First-principles data

## IrBaNaH6 (space group F-43m, No. 216)
r²SCAN results
optical dielectric constant: 3.47
lowest zone-center optical phonon frequency: 102 cm-1
highest zone-centre phonon wavenumber with the longitudinal-optical (LO) correction: 2039 cm-1

## ThBe2B2O7 (space group Pmn21, No. 31)
r²SCAN results
optical dielectric constant: 3.83
lowest zone-center optical phonon frequency: 63 cm-1
highest zone-centre phonon wavenumber with the longitudinal-optical (LO) correction: 1202 cm-1
average frequency ω_avg of the polar lattice vibrations: 116 cm-1

## AgPbScS3 (space group Imm2)
r²SCAN results
optical dielectric constant: 8.81
frequency of the lowest-lying optical mode: 38 cm-1
highest zone-centre phonon wavenumber with the longitudinal-optical (LO) correction: 325 cm-1
maximum refractive index n over all polarization directions: 3.07
largest principal value of Z*(Sc): 4.95 e

## K4GeSe4 (space group P-43n, No. 218)
r²SCAN results
optical dielectric constant: 3.67

## PdSiS (space group Pca21, No. 29)
r²SCAN results
optical dielectric constant: 17.19

## sodium hafnate (space group C2/m, No. 12)
r²SCAN results
optical dielectric constant: 3.27

## phosphorus pentoxide (space group Fdd2, No. 43)
r²SCAN results
optical dielectric constant: 2.43
frequency of the lowest-lying optical mode: 85 cm-1
highest zone-centre phonon wavenumber with the longitudinal-optical (LO) correction: 1410 cm-1
reciprocal effective permittivity for polarons (1/ε∞ − 1/ε0): 0.199

## yttrium oxyfluoride (space group P-3m1, No. 164)
r²SCAN results
optical dielectric constant: 3.08

## lithium hafnate (space group C2/c, No. 15)
HSE06 results
optical dielectric constant: 3.54
lowest zone-center optical phonon frequency: 69 cm-1
highest zone-centre phonon wavenumber with the longitudinal-optical (LO) correction: 822 cm-1

## Ag3Na2KP2 (space group R-3m, No. 166)
r²SCAN results
optical dielectric constant: 9.09
lowest zone-center optical phonon frequency: 53 cm-1
highest zone-centre phonon wavenumber with the longitudinal-optical (LO) correction: 351 cm-1
average frequency ω_avg of the polar lattice vibrations: 96 cm-1

## bismuth triborate (space group R3, No. 146)
HSE06 results
optical dielectric constant: 2.91
lowest zone-center optical phonon frequency: 98 cm-1
highest zone-centre phonon wavenumber with the longitudinal-optical (LO) correction: 1516 cm-1
observed: BiB3O6 (monoclinic, C2): electronic permittivity 2.9 (single crystal, along b, 300 K, polarized IR reflectivity)

## RaLiF3 (space group P4/nmm, No. 129)
HSE06 results
optical dielectric constant: 2.33
lowest zone-center optical phonon frequency: 56 cm-1
highest zone-centre phonon wavenumber with the longitudinal-optical (LO) correction: 609 cm-1

## tin(II) bromide (space group Pnma, No. 62)
r²SCAN results
optical dielectric constant: 5.48

## Y2AsO4N3 (space group P-1, No. 2)
r²SCAN results
optical dielectric constant: 3.68

## SrS4O13 (space group C2/c, No. 15)
r²SCAN results
optical dielectric constant: 2.35

## LiTl2YCl6 (space group Fm-3m)
r²SCAN results
optical dielectric constant: 3.43
lowest zone-center optical phonon frequency: -54 cm-1
highest zone-centre phonon wavenumber with the longitudinal-optical (LO) correction: 314 cm-1

## Na4Ba5W7O28 (space group P-4)
r²SCAN results
optical dielectric constant: 3.07
lowest zone-center optical phonon frequency: -33 cm-1
highest zone-centre phonon wavenumber with the longitudinal-optical (LO) correction: 939 cm-1

## NaSi2P3 (space group Cmc21, No. 36)
r²SCAN results
optical dielectric constant: 8.99

## NaLiB2F8 (space group P-4, No. 81)
r²SCAN results
optical dielectric constant: 1.54

## calcium bromide (space group Pnma, No. 62)
r²SCAN results
optical dielectric constant: 3.60
frequency of the lowest-lying optical mode: 50 cm-1
maximum vibrational wavenumber: 236 cm-1

## La2Sn2O7 (space group Fd-3m)
r²SCAN results
optical dielectric constant: 4.19
lowest zone-center optical phonon frequency: 68 cm-1
highest zone-centre phonon wavenumber with the longitudinal-optical (LO) correction: 686 cm-1
average frequency ω_avg of the polar lattice vibrations: 185 cm-1

## tetragonal zirconia
r²SCAN results
optical dielectric constant: 5.07
frequency of the lowest-lying optical mode: 103 cm-1
highest zone-centre phonon wavenumber with the longitudinal-optical (LO) correction: 746 cm-1
maximum refractive index n over all polarization directions: 2.30
largest principal value of Z*(Zr): 5.72 e
observed: electronic permittivity 4.9 (tetragonal, average over directions)

## barium thorate (space group Imma, No. 74)
r²SCAN results
optical dielectric constant: 4.01

## V2BaK4S8 (space group Ibam, No. 72)
r²SCAN results
optical dielectric constant: 4.46

## Li3BN2 (space group P42/mnm)
HSE06 results
optical dielectric constant: 3.58
lowest zone-center optical phonon frequency: 98 cm-1
highest zone-centre phonon wavenumber with the longitudinal-optical (LO) correction: 1814 cm-1

## In2Ca3N4 (space group Pnnm, No. 58)
r²SCAN results
optical dielectric constant: 6.67
lowest zone-center optical phonon frequency: 53 cm-1
highest zone-centre phonon wavenumber with the longitudinal-optical (LO) correction: 584 cm-1
average frequency ω_avg of the polar lattice vibrations: 72 cm-1

## LuBiP2O8 (space group P3221, No. 154)
r²SCAN results
optical dielectric constant: 3.20
lowest zone-center optical phonon frequency: 38 cm-1
highest zone-centre phonon wavenumber with the longitudinal-optical (LO) correction: 1159 cm-1

## Au3TlSe2 (space group P-3m1, No. 164)
r²SCAN results
optical dielectric constant: 10.94

## LaTe2O5Cl (space group Amm2)
r²SCAN results
optical dielectric constant: 4.54

## K4GeP4S12 (space group C2/c, No. 15)
r²SCAN results
optical dielectric constant: 4.17

## Na2PdAs2 (space group Cmcm)
r²SCAN results
optical dielectric constant: 12.45
lowest zone-center optical phonon frequency: 21 cm-1
highest zone-centre phonon wavenumber with the longitudinal-optical (LO) correction: 297 cm-1

## cesium hexafluorotantalate (space group R-3, No. 148)
r²SCAN results
optical dielectric constant: 2.14
lowest zone-center optical phonon frequency: 64 cm-1
highest zone-centre phonon wavenumber with the longitudinal-optical (LO) correction: 684 cm-1